Q: What does MEAM (force field) give for rhombohedral FeCo2Ni2 (#160)?
A: The cell volume per atom is 11.2 Å³ per atom.

Task: estimate the r2SCAN+D3(BJ) result for monoclinic Ga2Se5 (#12).
Answer: cell volume per atom 24.9 Å³ per atom

Task: estimate the PET-MAD-S 1.6 (machine-learned potential) result for CdSnAs2 (Fdd2).
Answer: cell volume per atom 28.4 Å³ per atom

Task: estimate the vdW-DF3-opt1 result for monoclinic Ca2PtSi (#11).
Answer: cell volume per atom 23.7 Å³ per atom

Q: What does rev-vdW-DF2 give for monoclinic ordered W0.5Mo0.5SeTe (#12)?
A: The cell volume per atom is 22.9 Å³ per atom.

Task: estimate the r2SCAN+rVV10+SOC result for trigonal Rb2KRhCl6 (#164).
Answer: cell volume per atom 31.4 Å³ per atom

Q: What does PET-OMAD-S (machine-learned potential) give for monoclinic ordered CuCNSe0.5S0.5 (#8)?
A: The cell volume per atom is 17.8 Å³ per atom.

Q: What does r2SCAN meta-GGA give for Ga3SiCP3 (Pm)?
A: The cell volume per atom is 17.3 Å³ per atom.

Q: What does DFT (PBEsol) give for monoclinic VIr2Te6 (#12)?
A: The cell volume per atom is 23.9 Å³ per atom.

Task: estimate the DFT (PBEsol) result for trigonal ordered In0.5Al0.5As0.5Sb0.5 (#156).
Answer: cell volume per atom 28.5 Å³ per atom

Task: estimate the r2SCAN+SOC result for Rh (R-3m).
Answer: cell volume per atom 13.8 Å³ per atom
As measured, Rh (Fm-3m) has a volume of 13.75 Å³/atom (diffraction).

Q: What does r2SCANh give for tetragonal LiAgScAlSe4 (#82)?
A: The cell volume per atom is 25.3 Å³ per atom.

Task: estimate the r2SCAN meta-GGA result for tetragonal Sc5Co4Pd (#123).
Answer: cell volume per atom 15.5 Å³ per atom

Q: What does r2SCAN meta-GGA give for triclinic ordered SrPt4Sb0.5P5.5 (#1)?
A: The cell volume per atom is 18.0 Å³ per atom.

Task: estimate the r2SCAN+D4 result for monoclinic ordered Ga0.5Al0.5P (#11).
Answer: cell volume per atom 20.5 Å³ per atom

Task: estimate the r2SCAN+rVV10 result for hexagonal Zr2NiP2 (#194).
Answer: cell volume per atom 15.9 Å³ per atom

Q: What does DFT (PBEsol) give for orthorhombic TiAl5 (#65)?
A: The cell volume per atom is 15.8 Å³ per atom.

Q: What does optB88-vdW give for trigonal BaSc2S3 (#164)?
A: The cell volume per atom is 21.7 Å³ per atom.

Task: estimate the DFT (PBEsol) result for Y5SiSe5 (C2/m).
Answer: cell volume per atom 25.2 Å³ per atom

Q: What does HSE06+D3 give for monoclinic ordered W0.5Mo0.5S2 (#8)?
A: The cell volume per atom is 17.8 Å³ per atom.

Q: What does DFT (PBEsol) give for Cu3PtZn (C2/c)?
A: The cell volume per atom is 12.5 Å³ per atom.

Task: estimate the r2SCAN meta-GGA result for tetragonal RhPtAl2 (#123).
Answer: cell volume per atom 13.8 Å³ per atom

Task: estimate the r2SCAN meta-GGA result for tetragonal In2TeS4 (#87).
Answer: cell volume per atom 26.7 Å³ per atom

Task: estimate the r2SCAN meta-GGA result for orthorhombic KLa2MnO5 (#71).
Answer: cell volume per atom 15.3 Å³ per atom

Q: What does DFT (PBEsol) give for cubic Mg2RhAu (#225)?
A: The cell volume per atom is 15.7 Å³ per atom.

Task: estimate the HSE12s result for monoclinic Cs2Ag2CrTe4 (#12).
Answer: cell volume per atom 33.0 Å³ per atom

Q: What does DFT (PBEsol) give for triclinic ordered Si0.375Ge0.625O2 (#1)?
A: The cell volume per atom is 12.6 Å³ per atom.

Task: estimate the DFT (PBEsol) result for orthorhombic Tl2HgSe2 (#55).
Answer: cell volume per atom 29.1 Å³ per atom

Task: estimate the r2SCAN meta-GGA result for cubic YbIr (#221).
Answer: cell volume per atom 18.9 Å³ per atom
When it is measured, the volume is 18.73 Å³/atom (diffraction).

Task: estimate the MACE-MPA-0 (machine-learned potential) result for hexagonal zirconium monoxide.
Answer: cell volume per atom 13.1 Å³ per atom
As measured, ZrO (Fm-3m) has a volume of 12.33 Å³/atom (diffraction).

Task: estimate the r2SCAN meta-GGA result for monoclinic Pd3Ag2Sn (#10).
Answer: cell volume per atom 16.5 Å³ per atom

Q: What does rev-vdW-DF2 give for monoclinic PtSnWS6 (#5)?
A: The cell volume per atom is 21.3 Å³ per atom.